Compound, Symmetry, System, experiment, Functional, Result
In2Mg, C2/m, -, -, DFT-PBEsol, average distance from the Mg site to its 12 nearest neighbors 3.210 Å
MgZr4Ag, "P4/mmm, No. 123", -, -, EAM (force field), lowest ω_opt(Γ) (< 0 if imaginary) 63.66 1/cm
titanium dioxide, "Pna21, No. 33", +2% uniaxial strain along [010], unstrained TiO2 (P42/mnm): volume 10.41 Å³/atom (diffraction), DFT (r2SCAN), volume 24.3 Å³ per atom
CuAlSnTe4, I-4, -, -, DFT (r2SCAN), lowest ω_opt(Γ) (< 0 if imaginary) 55.12 1/cm